First-principles data

Na2SnS3 in C2/m was studied in derived from HSE06, and from the study of doping limits (r2SCAN+rVV10, against HSE06's band edges), where its span between the two doping limits equals 2.01 eV.

Sb2Te5O16F8 in P1, triclinic was studied in HSE06+D3, where its theoretical band gap equals 3.52 eV.

Within HSE06, Ba3Sb2O3 in P63mc, hexagonal is found to have a theoretical band gap of 1.67 eV.

The (0001) surface of RbTa2AsS2 in P63/mmc, hexagonal was studied in r2SCAN+rVV10, where its surface energy equals 0.50 J/m².

PIBr4 in R-3m, rhombohedral was studied in r2SCAN+rVV10, where its formation energy equals -0.25 eV per atom.

Within r2SCAN, the point defect H_i in uranium platinum silicide (UPt2Si2) in P4/nmm, tetragonal is found to have a binding energy of one added H atom of -0.49 eV, a volume that one added H atom takes up of 2.6 Å³ and a change of the cell's net moment with one H atom added of 0.05 μB.

Within r2SCAN, antiperovskite Mg3AsN in Pm-3m is found to have a volume of 14.9 Å³ per atom.

F on a 3-fold site in a 3 nm HfO2 film over a 1.6 nm SiO2 interfacial layer with a −0.2 V dipole layer was studied in HSE06 trap levels in multiphonon rate equations with Poisson's equation, where its log10 of the threshold drift in mV equals -0.465.

Within r2SCAN, In(OH)2F in Cc is found to have a theoretical least direct gap of 3.46 eV.

Within r2SCAN, the point defect O_i in Hg1201 in P4/mmm, tetragonal is found to have a binding energy of one added O atom of -0.73 eV, a volume that one added O atom takes up of -12.6 Å³, a change of the cell's net moment with one O atom added of 0.00 μB and a size of the change of volume on adding one O atom of 12.6 Å³.

Within PBE, the (101) surface of Pt2B2N in I4/mmm, tetragonal is found to have a surface energy of 1.01 J/m².

aluminum arsenate in I41md, tetragonal was studied in HSE06, where its theoretical band gap equals 2.94 eV.

Within r2SCAN, a crystal of CuAlO2 with magnesium doping of 10^20.53 per cm³, thermally annealed at 410 °C following 410 °C growth at anion share 0.62 and copper share 1 under hydrogen at 10^−1 bar (remark: hydrogen from H2 or its compound with the anion, whichever gives it the lower chemical potential; an upper limit) is found to have a log10 of the compensating charge per cm³ of 12.

potassium lithium yttrium oxide (KLiY2O4) in R-3m, rhombohedral was studied in r2SCAN, where its theoretical band gap equals 4.75 eV.

intermetallic Mg3Zr in Fm-3m, cubic was studied in r2SCAN, where its density equals 3.15 g/cm³, its energy above competing phases equals 119 meV/atom, its cohesive energy equals 2.60 eV/atom and its states at Fermi level equals 0.44 per eV per atom.

Within PET-MAD, on a structure that it relaxed and DFT didn't, the (10-10) surface of intermetallic LaIrSn in P-62m, hexagonal is found to have an adsorption energy of C by a learned potential, which relaxed the structure of 2.06 eV.

Within r2SCAN, Na3CH2Cl3 in Cmme, orthorhombic is found to have a formation energy of -1.45 eV per atom.

tantalum dioxyfluoride in P4/mmm, tetragonal was studied in r2SCAN+rVV10, where its volume equals 15.0 Å³ per atom.

Within HSE06, ScSeBr in Pmmn is found to have a theoretical least direct gap of 2.38 eV.

Within r2SCAN+rVV10, potassium silver bromide (KAg3Br4) in Pm-3m, cubic is found to have a formation energy of -0.75 eV per atom.

Within PBEsol, W3ReGeAs5 in Cm, monoclinic is found to have a theoretical band gap of 0.00 eV.

Within r2SCAN, thulium iridium phosphide (TmIr2P2) in P4/nmm, tetragonal (remark: 4f levels left out) is found to have a theoretical band gap of 0.00 eV.

Within r2SCAN, strontium rhodium boride (SrRh2B2) in Fddd, orthorhombic is found to have a volume of 15.1 Å³ per atom. In the lab, SrRh2B2 (Fddd) shows a volume of 15.02 Å³/atom (diffraction).

copper aluminum ditelluride in P-4m2, tetragonal was studied in r2SCAN, where its net magnetic moment equals 0.00 μB per atom.

platinum telluride (PtTe) in R-3m, rhombohedral was studied in r2SCAN+rVV10, where its volume equals 23.8 Å³ per atom. In experiments on it, the volume is 22.65 Å³/atom (diffraction).

intermetallic LiIr3 in P-3m1, trigonal was studied in r2SCAN+rVV10, where its volume equals 13.8 Å³ per atom. Experiment gives LiIr3 (Imm2) a volume of 13.57 Å³/atom (diffraction).

The (0001) surface of YPt2Sn2 in P-3m1 was studied in RPBE, where its adsorption energy of C by RPBE equals 3.45 eV, its adsorption energy of CH3 by RPBE equals 0.57 eV and its adsorption energy of C less that of CH3 by RPBE equals 2.88 eV.

HfNF in Fddd, orthorhombic was studied in HSE06, where its theoretical band gap equals 4.13 eV.

K2SrBr4 in I-42d was studied in DD-r2SCANH with spin-orbit coupling, where its theoretical band gap equals 7.00 eV.

intermetallic GdPd2Cu3 in Imm2, orthorhombic was studied in r2SCAN, where its density equals 9.83 g/cm³, its energy above competing phases equals 47 meV/atom, its cohesive energy equals 4.38 eV/atom and its states at Fermi level equals 0.26 per eV per atom.

Within r2SCAN+rVV10, the (0001) surface of niobium mercury carbide (Nb4Hg2C3) in P-3m1, trigonal is found to have a surface energy of 0.83 J/m².

Within r2SCAN+rVV10, sodium yttrium chloride in Fddd, orthorhombic is found to have a formation energy of -2.35 eV per atom.